Computed values

Within r2SCAN+rVV10, Cs2NaYCl6 [Fm-3m] is found to have a mean atomic volume of 30.1 A^3/atom. Experimentally, Cs2NaYCl6 (Fm-3m) has a volume of 30.97 Å³/atom (diffraction). Within r²SCAN, rhombohedral rubidium germanium bromide [R3m] is found to have a mean atomic volume of 36.1 A^3/atom. Measurements on RbGeBr3 (Pna21) find a volume of 34.80 Å³/atom (diffraction). NaLiAs2Se4 [Pc] was studied in r2SCAN+rVV10, where its mean atomic volume equals 23.9 A^3/atom. Within r2SCAN+rVV10, sodium hexafluorostannate (Na2SnF6) [Fddd] is found to have a mean atomic volume of 15.3 A^3/atom. Within r2SCAN+rVV10, WGeSi [I4mm] is found to have a mean atomic volume of 14.1 A^3/atom. TaNb5Te4 [P4/mmm] was studied in r2SCAN+rVV10, where its mean atomic volume equals 22.5 A^3/atom. Within r2SCAN+rVV10, TiSnO4 [C2/m] is found to have a mean atomic volume of 12.5 A^3/atom. Within r²SCAN, metaboric acid (HBO2) [R-3m] is found to have a mean atomic volume of 5.5 A^3/atom. Measurements on HBO2 (P21/c) find a volume of 8.79 Å³/atom (183 K, diffraction). Within HSE, BaHgO2 [R-3m] is found to have a mean atomic volume of 23.9 A^3/atom. When BaHgO2 (P6322) is measured, the volume is 20.59 Å³/atom (diffraction). Within r²SCAN, NaLiO [P63/mmc] is found to have a mean atomic volume of 10.3 A^3/atom. WPdP8 [P-1] was studied in r²SCAN, where its mean atomic volume equals 17.3 A^3/atom. ordered GeTe0.5Se0.5 [Cm] was studied in r2SCAN+rVV10, where its mean atomic volume equals 25.1 A^3/atom. TaMnFeRu [F-43m] was studied in r²SCAN, where its mean atomic volume equals 14.1 A^3/atom. delafossite LaCuO2 [R-3m] was studied in r²SCAN, where its mean atomic volume equals 18.2 A^3/atom. Experiment gives it a volume of 18.10 Å³/atom (diffraction). Within GGA-PBEsol, YMgPd2 [Fm-3m] is found to have a mean atomic volume of 18.5 A^3/atom. YCoGe2 [Cmcm] was studied in r²SCAN, where its mean atomic volume equals 17.5 A^3/atom. ε-zirconium dihydride [I4/mmm] was studied in r²SCAN, where its mean atomic volume equals 9.2 A^3/atom. In experiments on it, the volume is 9.09 Å³/atom (diffraction). Cr2Se2ICl [Pmm2] was studied in r2SCAN+rVV10, where its mean atomic volume equals 24.3 A^3/atom. ThRu3Si2 [P6/mmm] was studied in GGA-PBE, where its mean atomic volume equals 16.6 A^3/atom. Mn(OH)Br [P6_3mc] was studied in r2SCAN+rVV10, where its mean atomic volume equals 14.4 A^3/atom. La3Al2Ge2 [Immm] was studied in r²SCAN, where its mean atomic volume equals 26.2 A^3/atom. Within r²SCAN, Li2BeSiTe4 [Pc] is found to have a mean atomic volume of 27.7 A^3/atom. Within r2SCAN+rVV10, Li4Zn5Si3 [P-6m2] is found to have a mean atomic volume of 14.7 A^3/atom. Within r2SCAN+rVV10, beta-tellurium dioxide [Pbca] is found to have a mean atomic volume of 15.2 A^3/atom. Measurements on TeO2 (Pbca) find a volume of 15.36 Å³/atom (diffraction). MgInN [P-3m1] was studied in r2SCAN+rVV10, where its mean atomic volume equals 16.6 A^3/atom. Within r2SCAN+rVV10, BaAg2Bi2 [P2_1/m] is found to have a mean atomic volume of 28.8 A^3/atom. beta-thallium indium disulfide was studied in r2SCAN+rVV10, where its mean atomic volume equals 27.0 A^3/atom. Measurements on TlInS2 (P63/mmc) find a volume of 23.43 Å³/atom (diffraction). Within r²SCAN, ZrNbGa [P6_3/mmc] is found to have a mean atomic volume of 18.3 A^3/atom. VCoP [Pnma] was studied in GGA-PBEsol, where its mean atomic volume equals 11.1 A^3/atom. CsAu3 [R-3] was studied in r²SCAN, where its mean atomic volume equals 32.7 A^3/atom. LiBi2 [Fm-3m] was studied in r2SCAN+rVV10, where its mean atomic volume equals 26.9 A^3/atom. NaAlS2 [Pna2_1] was studied in r2SCAN+rVV10, where its mean atomic volume equals 22.2 A^3/atom.